crystal	symmetry	case	method	result	measured
rock-salt PbTe	Fm-3m	-	DFT (LDA)	bulk modulus B 49 GPa	bulk modulus 39.8 GPa
ordered Ga0.5In0.5N	P3m1	neutral native indium interstitial, 36-atom supercell	DFT-PBEsol	calculated widest DOS gap near the Fermi level E_F 0.253 eV; calculated energy gap between occupied and unoccupied states 0.000 eV	Ga0.5In0.5N (alloy, wurtzite, P63mc): band gap 1.75 eV (film, 295 K, optical absorption)